Computed values

CaC2-type KO2 by DFT-r2SCAN -> cohesive energy 3.09 eV atom⁻¹
cubic perovskite TlMnCl3 by MS2 (remark: in its own antiferromagnetic order) -> net magnetization 0.00 Bohr magnetons per atom
scheelite-type BaWO4 (space group I41/a), on the r2SCAN structure by PBEsol-1/2 -> theoretical energy band gap 6.19 eV
rock-salt AgF (space group Fm-3m) by RPBE (remark: without LO-TO splitting) -> highest optical phonon frequency at Γ 124 1/cm [measured: zone-centre TO phonon = 5.1 THz, or 170 cm⁻¹ (NaCl structure)]
NdIr2 (space group Fd-3m) by r2SCANh -> formation energy -0.82 eV atom⁻¹ [measured: formation enthalpy = -202.8 kJ/mol (powder, direct synthesis calorimetry)]
Pd3P2S8 (space group P-3m1) by DFT-r2SCAN -> formation energy -0.39 eV atom⁻¹
mullite-type PbAlO(BO3) by DFT (LDA) -> K0 89 GPa
BiCuOSe (space group P4/nmm) by MS2 -> K0 88 GPa [measured: bulk modulus = 83 GPa (powder, synchrotron XRD in diamond anvil cell)]
Gd(NO3)(OH)2 (space group P2_1) by PBE+D3 -> spin magnetic moment μS on the gadolinium atom 6.83 μ_B
D022 VPt3 by optB88-vdW -> V/N 15.0 Å^3/atom [measured: volume = 14.36 Å³/atom (diffraction)]
alpha-BiTaO4, geometry optimized with r2SCAN by G0W0@PBE -> theoretical smallest valence-to-conduction band separation at the same k-point 4.46 eV [measured: BiTaO4 (P-1): band gap = 2.77 eV (powder, UV-visible diffuse reflectance)]
CoPS3 (space group C2/m) by r2SCAN+D4 -> V/N 19.0 Å^3/atom